Calculated properties

crystal & space group & case & theory & remark & result & expt. \\
\hline
zinc-blende InSb & F-43m & - & PET-MAD-S 1.6 (machine-learned potential) & - & volume 35.0 Å³/atom & volume 33.85 Å³/atom (diffraction) \\
TiIrBr$_{6}$ & C2 & sheet, 1 monolayer & hybrid DFT (HSE06) & - & theoretical band gap 2.49 eV & - \\
ordered SnS$_{1.4}$Se$_{0.6}$ & - & sheet & DFT-PBE & doubtful & ionization potential 6.34 eV & - \\
AuAg$_{2}$ & P-3m1 & - & DFT-PBEsol & - & volume 16.9 Å³/atom & - \\
HfPdSi(001) surface & Pnma & 15.2 Å thick film & DFT-PBE & - & surface energy 2.33 J/m2 & - \\
L11 PtAg & R-3m & - & SevenNet-0 (machine-learned potential) & - & volume 16.5 Å³/atom & - \\
rock-salt strontium monotelluride & Fm-3m & - & DFT (r2SCAN) & - & volume 37.7 Å³/atom & - \\
PbF2 & P212121 & - & DFT-PBEsol & - & volume 17.7 Å³/atom & PbF2 (Fm-3m): volume 18.02 Å³/atom (diffraction) \\
ε-indium(II) selenide & - & - & PBE+D3(BJ) & - & lattice constant a 4.037 Å; lattice constant c 16.55 Å; density 5.511 g/cm³; mean distance to the nearest neighbour 2.661 Å; mean spacing of the layers 8.275 Å & a = 4.005, c = 16.64 Å (X-ray diffraction); InSe (phase not stated): density 5560 kg/m³ \\
GeSc$_{2}$SeTe$_{3}$ & - & neutral Te vacancy (VTe) (site 2 of 3) in a sheet, 28 atoms/cell & DFT-PBEsol & - & height between the outermost atoms 10.62 Å; mean outward shift of the defect site's first shell of neighbours -0.052 Å; largest shift of a host atom 0.111 Å & - \\
CoAg(11-20) surface & P-6m2 & 8.0 Å thick film & PET-OMat-S (machine-learned potential) & - & surface energy 0.85 J/m2 & - \\
ordered Ga$_{0.5}$Al$_{0.5}$N & Pmn2$_{1}$ & As substitutional on N (AsN) (next to 1 Al and 3 Ga), sublattice concentration 1/16 & SCAN & doubtful: it includes the strain energy of another functional's geometry & substitution energy 4.08 eV & - \\